- smithsonite (CO3Zn) [R-3c], under 5 GPa: MACE-MPA-0 (machine-learned potential) volume 9 Å^3/atom [experimental value: CO3Zn (R-3c) at ambient pressure: volume 9.39 Å³/atom (diffraction)]
- Ge3As4 [Fd-3m]: DFT (PBE) volume 23 Å^3/atom
- Co5FePt6 [Cmmm], -1.5% (001) biaxial strain: DFT (PBE) volume 13 Å^3/atom
- MoNi2P12 [C2/c]: DFT (PBE) volume 15 Å^3/atom
- Al7As4P3 [C2], +1% (001) biaxial strain: SevenNet-l3i5 (machine-learned potential) volume 22 Å^3/atom
- Ba2CNa2S [P-6m2]: DFT (r2SCAN) volume 25 Å^3/atom
- Fe4Mn [I4/mmm], -2% (001) biaxial strain: MEAM (force field) volume 12 Å^3/atom
- Cl2NbP2Sb [P-6m2]: DFT (LDA) volume 19 Å^3/atom